compound	symmetry	system	theory	result	observed
HfSi2PoO8	C2/m	-	r2SCAN	volume 13.0 Å³ per atom	-
MgH2F4	Fdd2	-	r2SCAN	volume 9.8 Å³ per atom	-
α-Hf	-	-	r2SCAN	volume 22.4 Å³ per atom	volume 22.35 Å³/atom (diffraction)
ordered Ga0.5Al0.5Sb	P-4m2	-	an optimally tuned hybrid (PBE-based)	tuned share of exact exchange at short range 27.2 %; spread of the Wannier function that it's tuned on 3.75 Å²	-
Cd2EuSb2	P-3m1	face: (0 0 1)	a learned potential, on slabs that it relaxed and DFT didn't	mean surface energy of the equilibrium shape, from slabs that a learned potential relaxed and DFT didn't 0.47 J/m²; share of the equilibrium shape on its main form of face, from slabs that a learned potential relaxed and DFT didn't 85 %; flatness of the equilibrium shape, from slabs that a learned potential relaxed and DFT didn't 1.04; elongation of the equilibrium shape, from slabs that a learned potential relaxed and DFT didn't 1; sphericity of the equilibrium shape, from slabs that a learned potential relaxed and DFT didn't 0.84; share of the equilibrium shape on {001}, from slabs that a learned potential relaxed and DFT didn't 15 %	-
PaFrO3	Pm-3m	(110) facet	r2SCAN+rVV10	surface energy 0.94 J/m²	-
ZnCdSiS4	I-4	-	PBEsol	volume 21.0 Å³ per atom	-
ordered Cu3Ga0.5Al0.5	Fm-3m	-	r2SCAN	magnetic moment 0.00 μB per atom	-
MgNbN2	C2/m	-	r2SCAN	volume 10.4 Å³ per atom	-
Co Σ5(310) STGB with B–Zr co-segregation	-	-	PBE	boundary energy -1.31 J/m²; segregation energy -1.57 eV per solute; segregation energy of the least bound solute -1.48 eV; boundary expansion 1.23 Å	-
NaLiMoO4	P4122	-	DD-r2SCANH with spin-orbit coupling	excess of the least direct gap over the band gap by DD-r2SCANH 0.00 eV	-
RuNdSi	P4/nmm	-	r2SCAN	formation energy -0.83 eV per atom	-
Ta3BBi	Cmcm	spin-paired calculation	r2SCAN+rVV10	volume 17.7 Å³ per atom	-
Ga2La	I4_1/amd	(112) facet	r2SCAN	surface energy 0.95 J/m²	-
cubic SrTiO3	Pm-3m	-	r2SCAN	formation energy -3.45 eV per atom	formation enthalpy -1684 kJ/mol (cubic)
Si: silicon with 3 Si removed, in charge state −2, structure d2e148	-	-	r2SCAN	energy from the start -1.82 eV	-